Computed values

According to r2SCAN, RbCu4Br5 (F-43m) has a r2SCAN electronic dielectric constant of 4.03.
At the HSE06 level, PdClF (#7) shows a calculated minimum direct band gap of 2.58 eV.
At the r²SCAN+D4 level, LuCl3 (R-3) shows a calculated minimum direct band gap of 5.72 eV.
At the PBE+MBD level, AsF$_5$ (#194) (scheme: MBD, parts: molecules) shows a volume calculated with PBE plus many-body dispersion (MBD) of 16.13 Å3/atom and a crystal lattice energy calculated with MBD-corrected PBE of 29.3 kJ/mol. As measured, AsF5 (P63/mmc) has a volume of 15.42 Å³/atom (diffraction).
At the r2SCAN level, UBi$_2$O$_6$ (#164) shows a formation enthalpy of -2.21 eV/atom.
According to r2SCAN, Tc$_2$Y$_2$O$_7$ (#227) has a net spin moment of 0.00 μ_B/atom.
At the r²SCAN+rVV10 level, AlCs$_6$Sb$_3$ (#11) shows a density ρ of 4.54 g cm⁻³, an energy relative to competing phases of -51 meV/atom and a cohesive energy (E$_{coh}$) of 2.32 eV/atom.
According to PBE, LaSCl (#62) has an atomic volume of 24.2 Å3/atom. Experiment gives LaSCl (Pbcm) a volume of 28.01 Å³/atom (diffraction).